First-principles data

Crystal & Symmetry & System & Theory & Remark & Result & measured \\
\hline
Au3CdSn & P3m1 & - & SevenNet-0 (machine-learned potential) & - & ΔH$_f$ -0.2 eV atom⁻¹ & - \\
CaSrTi2O6 & Pmm2 & -1% biaxial strain in the (001) plane & r2SCANh & - & computed band gap E$_g$ 3.4 eV & - \\
O$_8$Ru$_3$W & No. 10 & +4.5% equibiaxial strain in (001) & DFT (PBEsol) & doubtful: the average over energy may be far from the value at the Fermi level itself, and can even change the other way & electronic density of states near the Fermi level (within about 0.4 eV) 0.634 states/eV per atom & - \\
Li$_2$PdSe$_2$ & No. 71 & - & DFT (r2SCAN) & - & electron band mass 0.32 m0 & - \\
Ge$_5$N$_8$Si & No. 6 & -1.5% equibiaxial strain in (001) & DFT (PBEsol) & - & electron band mass 0.30 m0 & - \\
La4Zr3O12 & R-3 & +3% shear strain between [11-20] and [0001] & DFT (PBEsol) & - & avg. NN distance r$_{NN}$ 2.135 Å; minimum distance from La to its nearest neighbors 2.376 Å; maximum first-shell La–neighbour separation r$_{max}$ 2.574 Å & - \\
O$_8$Si$_3$Zr & No. 160 & - & HSE06@PBE & - & computed E$_g$^dir 6.147 eV & - \\
Ag2S & Cmcm & started as Cmc21 & DFT (r2SCAN) & - & theoretical density 6.708 g/cm³; avg. NN distance r$_{NN}$ 2.442 Å; cell length a 4.743 Å; lattice constant b 6.991 Å; lattice parameter c 7.400 Å; shortest Ag nearest-neighbor distance 2.414 Å & Ag2S (acanthite, P21/c): density = 7.2 g/cm³ (printed as specific gravity) \\
Al$_2$TaTi & No. 139 & - & DFT (r2SCAN) & - & computed band gap E$_g$ 0.0 eV & - \\
D019 Fe$_3$Ge & - & - & DFT (PBE) & - & magnetic moment 1.6 μB/atom & saturation moment per atom = 1.637 μB (hexagonal DO19, 5 K, VSM magnetometry) \\
AsGa & - & -0.75% equibiaxial strain in (110) & GFN1-xTB (tight binding) & - & cell volume per atom 24 Å³ per atom & unstrained AsGa (F-43m): volume = 22.59 Å³/atom (diffraction) \\
MgSe$_2$Te$_2$Zn$_3$ & No. 156 & - & PET-OMat-S (machine-learned potential) & - & cell volume per atom 28 Å³ per atom & - \\
ZrNb3WC5 & R3m & - & DFT (PBE) & - & cell volume per atom 11 Å³ per atom & - \\
bct Sn & I4/mmm & - & PBE+D3(BJ) & - & θ$_D$^el 139.9 K & Sn (I41/amd): Debye temperature = 200 K (calorimetric, limit T to 0 K) \\
PtOTe & P3m1 & - & rVV10 & - & modulus of rigidity (Hill average) 15.71 GPa; polycrystalline Young's modulus (Hill) 44.74 GPa; C$_{11}$ 179.4 GPa; C$_{12}$ 82.99 GPa; C$_{13}$ 69.63 GPa; C$_{33}$ 111.4 GPa & - \\
Bi2Te2Se & - & sheet & DFT (PBE) & - & E$_{vac}$ − E$_{VBM}$ 4.8 eV & - \\